Calculated properties

RPBE gives PdCo in R-3m (-1% uniaxial strain parallel to [0001]) a net magnetization of 1.07 μB per atom. When unstrained PdCo (alloy, Fm-3m) is measured, the saturation moment per atom is 1.165 μB (magnetic induction).
HSE06@PBE gives a sheet of BiSbSeTe2 a computed direct band gap of 1.420 eV.
HSE06@PBE predicts that Zn2SeTe in P-4m2 (+1% uniaxial strain along [110]) has a computed band gap Eg of 1.67 eV. When unstrained ZnSe0.5Te0.5 (alloy, F-43m) is measured, the band gap is 2.3 eV.
DFT-PBEsol gives a two-dimensional crystal of GaTe (in-plane strain: +2%, biaxial) an EA of 3.89 eV.
MACE-MPA-0 (machine-learned potential) predicts that ordered Hf0.75Zr0.25N in C2/m (-1% equibiaxial strain in (010)) has a V/N of 11.7 Å^3/atom.
DFT-PBE gives rutile HfO2 in P42/mnm (+2.4% uniaxial strain parallel to [100]) an average ε∞ of 4.698. When unstrained HfO2 (phase not stated) is measured, the electronic permittivity is 4 (from refractive index squared).
mBJ gives α-quartz GeO2 in P3221 a computed band gap Eg of 5.84 eV. When it is measured, the band gap is 6.6 eV (hexagonal, quartz type).
DFT-PBE gives Rb2MnTe2 in Ibam (-1.5% biaxial strain in the (001) plane) a net magnetization of 1.00 μB per atom.
EAM (force field) gives W (+1.5% equibiaxial strain in (110)) a V/N of 15.8 Å^3/atom. In the lab, unstrained W (Im-3m) shows a volume of 15.85 Å³/atom (diffraction).
MACE-MPA-0 (machine-learned potential) predicts that Ba2ZrTaO6 in P4/mmm has a lowest q = 0 optical phonon frequency ν_opt (minus sign if imaginary) of 72.74 cm⁻¹.
DFT-PBEsol gives Y2CoO4 in I4/mmm (at 4 GPa) a net magnetization of 0.25 μB per atom.
DFT-PBE gives rock-salt VN a crystallographic density Dx of 6.124 g/cm^3, a mean nearest-neighbour distance of 2.065 Å, a cell length a of 4.130 Å and an average nearest-neighbor distance at the 6-coordinate V site of 2.065 Å. Experimentally, VN (Fm-3m) has a density of 6.04 g/cm³ (cubic) and a = 4.1 Å (fcc).
DFT-PBEsol gives VTiSi2 in Immm an electronic DOS in a window of about ±0.2 eV centered on the Fermi energy of 0.635 states/eV per atom and a mean carrier speed at the Fermi energy of 4.108 10⁵ m/s.
DFT (LDA) predicts that NiMnSeTe in P3m1 has a net magnetization of 0.82 μB per atom.
MACE-MPA-0 (machine-learned potential) predicts that Cr2Ni3Zn in P4/mmm (remark: without LO-TO splitting) has a highest phonon wavenumber at q = 0 (without LO–TO splitting) of 259 cm⁻¹.
DFT-PBE predicts that Ni2Cs2Cl3I3 in Cm (+0.5% uniaxial strain parallel to [001]) has a net magnetization of 0.40 μB per atom.